formula  space group  system  functional  computed bandgap energy [eV]  lab value
Al<sub>2</sub>Ga<sub>3</sub>AsSb<sub>4</sub>  Imm2  +4.5% shear strain between [100] and [001]  DFT (PBEsol)  0.23  -
wurtzite ZnSe  P63mc  -  GW (G0W0@PBE)  2.41  band gap 2.83 eV (wurtzite, 300 K, direct)
NaK<sub>2</sub>Cl<sub>3</sub>  P-3m1  +1.2% biaxial strain in the (0001) plane  GW (G0W0@PBE)  7.79  -
Si<sub>2</sub>CO<sub>6</sub>  C2  +2.4% uniaxial strain along [010]  HSE06@PBE  8.35  -
MnCuO<sub>2</sub>  P-1  -  r2SCANh  1.70  -
LuFe<sub>2</sub>Si<sub>2</sub>  I4/mmm  -  LAK  0.00  -
rubidium hexafluorostannate  P-3m1  -  WC  5.52  -
NiCoRuGe<sub>6</sub>  P3m1  on the lattice of RuCoNiSi6  SCAN  0.00  -
cubic cadmium fluoride  -  at 8 GPa  rSCAN  3.82  CdF2 (Fm-3m) at ambient pressure: band gap 8.0 eV (approximate)
Ge<sub>3</sub>BrI<sub>5</sub>  P3m1  -  HSE06@PBE  2.36  -
SiGe  Pmma  +1% biaxial strain in the (010) plane  GFN1-xTB (tight binding)  0.00  Si0.5Ge0.5 (alloy, amorphous): optical gap 1.43 eV (film, hydrogenated a-Si,Ge:H, about 50 at.% Ge, magnetron sputtered, Tauc plot)
Ta<sub>2</sub>BaLi<sub>2</sub>O<sub>7</sub>  I4/mmm  -0.75% uniaxial strain along [110]  DFT (r2SCAN)  2.68  -
AlInSb<sub>2</sub>  P-4m2  -  PBE0  1.94  -
W<sub>2</sub>HfGe<sub>3</sub>Si<sub>3</sub>  I4mm  on the lattice of VW2Ge3Si3  MS2  0.00  -
wurtzite GaP  P63mc  -  GW (G0W0@PBE)  2.15  GaP (wurtzite, P63mc): band gap 2.13 eV (nanostructure, 4 K)
LuYLa<sub>2</sub>O<sub>6</sub>  Pm  -  PBE0  6.27  -
Hf<sub>2</sub>ZnMgO<sub>6</sub>  R3  -  DFT (PBEsol)  4.39  -
niobium pentoxide  Pbam  -  HSE06@PBE  4.43  Nb2O5 (amorphous): band gap 3.4 eV
ScGaN<sub>2</sub>  P3m1  -  hybrid DFT (HSE06)  3.39  -
CsCl-type cesium iodide  -  -  DFT (r2SCAN)  4.49  band gap 6.4 eV
strontium hafnate  Imma  +3% biaxial strain in the (001) plane  WC  3.76  unstrained SrHfO3 (cubic perovskite, Pm-3m): band gap 6.1 eV
AlInTe<sub>3</sub>  P6<sub>3</sub>/mmc  at 4 GPa  DFT (PBE)  0.00  -
Ta<sub>2</sub>AgLiO<sub>6</sub>  R3  -1% biaxial strain in the (0001) plane  DFT (PBE)  2.18  -
Ti<sub>2</sub>PbSrO<sub>6</sub>  P4/mmm  P4/mmm order with 33% unlike pairs  hybrid DFT (HSE06)  3.24  Pb0.5Sr0.5TiO3 (alloy): optical gap 3.55 eV (film)
TaVSi4  P6222  -  DFT (r2SCAN)  0.00  -
TiNbHfO<sub>6</sub>  Imm2  -  DFT (PBE)  0.00  -
SbAlAs<sub>2</sub>  P3m1  -  HSE03  0.00  -
antifluorite K2O  Fm-3m  -  GW (G0W0@PBE)  3.26  -
NbPF  P-6m2  -  LDA (VWN)  0.00  -
PbSnF4  C2221  started as C2221 (form 1)  r2SCAN+rVV10  3.45  PbSnF4 (fluorite, Fm-3m): band gap 3.5 eV (quenched to room temperature)
MoWO6  P4mm  -1.6% biaxial strain in the (001) plane  DFT (PBE)  0.16  -
orthorhombic barium orthosilicate  Pnma  at 3 GPa  HSE06@PBE  6.69  -